First-principles data

| Crystal | Space group | System | Theory | Computed E_g [eV] | measured |
|---|---|---|---|---|---|
| SrTe2S | #113 | - | HSE | 0.70 | - |
| Na2CdGeS4 | #82 | - | HSE | 3.44 | - |
| Rb2TcBr4Cl2 | #139 | - | HSE | 2.69 | - |
| Hf2Ni4Cu3 | #12 | - | r²SCAN | 0.00 | - |
| KGe2N3 | #36 | - | r2SCAN+rVV10 | 2.35 | - |
| LiTiO(AsO4) | Pnma | - | HSE | 5.19 | - |
| LuAP (LuAP) | - | - | HSE | 7.76 | - |
| bismuth niobate | #52 | - | HSE | 4.34 | band gap 3.08 eV (powder, diffuse reflectance) |
| Re3Se4Br | #14 | - | HSE | 2.14 | - |
| Sr3P4 | Fdd2 | - | HSE | 1.52 | - |
| AgIn2AsS2 | #9 | - | G0W0 with spin-orbit coupling | 0.95 | - |
| CsSnS3 | #2 | start: r²SCAN | GW (G0W0@r2SCAN) | 3.42 | band gap 2.44 eV (triclinic) |